DFT results

delafossite CuInO2 (R-3m) | PBE | calculated electronic band gap 0.41 eV
ordered LaCl1.5I1.5 (Amm2, #38), uniaxial [100] strain of -0.75% | optB88-vdW | E_strained − E_unstrained 0.266 meV per atom | σ_uniaxial (tensile > 0) -0.354 GPa
tungsten triselenide (P4/nmm, #129) | AM05 (remark: doubtful: it relaxed to a cell whose proportions differ from the given one's by over 8%) | formation energy 0.27 eV per atom
Au (Fm-3m) | PBE+D3(BJ) | volume 17.2 Å³ per atom; vs experiment: volume = 16.88 Å³/atom (293 K, diffraction)
GeZn5O6 (P3m1, #156) | SevenNet-0 (machine-learned potential) | volume 13.0 Å³ per atom
LiAlPI (P63mc, #186) | PET-MAD-S 1.6 (machine-learned potential) | formation energy -0.23 eV per atom
yttrium monoselenide (Fm-3m, #225), in the YS lattice | TPSS | DOS within ~0.2 eV of E_F 0.429 states/eV per atom | avg. Fermi velocity v_F 9.527 10⁵ m/s
AlBNAs (R3m) | LDA | single-crystal elastic constant C33 364.7 GPa | single-crystal elastic constant C44 74.35 GPa
Sc3GaO6 (R3), on the lattice of In3GaO6 | PBEsol | calculated E_g^dir 3.756 eV
YPtBi (F-43m), +2% uniaxial strain along [111] | optB88-vdW | E_strained − E_unstrained 3.336 meV per atom | σ_uniaxial (tensile > 0) 2.091 GPa
ordered Ni3Ge0.5Si0.5 (P4/mmm, #123), uniaxial [001] strain of +1% | PBE | volume 11.2 Å³ per atom
Fe3Co2Ni (P-3m1, #164) | r2SCAN | net magnetization 2.24 μB per atom
WReS2Se2 (P-6m2, #187), external pressure of 4 GPa | PBE+D3(BJ) | volume 17.5 Å³ per atom
Ga3As2Sb (Imm2, #44) | HSE06@PBE | calculated electronic band gap 0.80 eV
zinc-blende tin carbide | LDA | Vickers hardness (empirical model) 15.89 GPa | isotropic aggregate V_P 6.330 km/s | transverse wave speed c_T in a polycrystalline solid 3.843 km/s | Debye temperature derived from elastic moduli 510.0 K
ScTaPd2Si2 (R3m) | r2SCAN | calculated E_g^dir 1.424 eV
ordered Sn0.5Ge2.5N4 (R-3m, #166), uniaxial [1-100] strain of -1% | PBE | cell length a 5.927 angstrom | unit-cell parameter c 14.77 angstrom | mass per unit volume 6.540 g/cm³ | average nearest-neighbor distance ⟨d_NN⟩ 1.959 angstrom | minimum first-shell coordination distance d_min of Ge 1.901 angstrom | distance from germanium to the furthest atom in its first coordination sphere 2.056 angstrom
Zr3Co3Ge2Si (P-6, #174) | PBEsol (remark: doubtful) | maximum local spin moment 0.172 Bohr magnetons
Ba2Sr2Sn3Si5 (Cm), -2% biaxial strain in the (001) plane | r2SCAN | distance from barium to the furthest atom in its first coordination sphere 3.433 angstrom | ε_⊥ (normal to the (001) plane) 1.260 %
NiAl2 (P-3m1, #164) | LDA | volume 12.9 Å³ per atom
Li5CdAg6Sn4 (Fmm2, #42) | CHGNet 0.3.0 (machine-learned potential) | volume 18.8 Å³ per atom
Ni2ZnNb2O8 (C2/c, #15) | PBE+U | volume 11.4 Å³ per atom
BaZn2P2 (P-3m1, #164) | PBEsol | lowest optical phonon frequency at Γ (imaginary shown as negative) 72.48 cm-1
antiperovskite Cr3GaN | MACE-MPA-0 (machine-learned potential) | G_H 75.26 GPa | VRH-averaged elastic modulus E 201.8 GPa | single-crystal elastic constant C11 351.9 GPa | single-crystal elastic constant C12 140.2 GPa | single-crystal elastic constant C44 59.71 GPa | VRH Poisson's ratio 0.340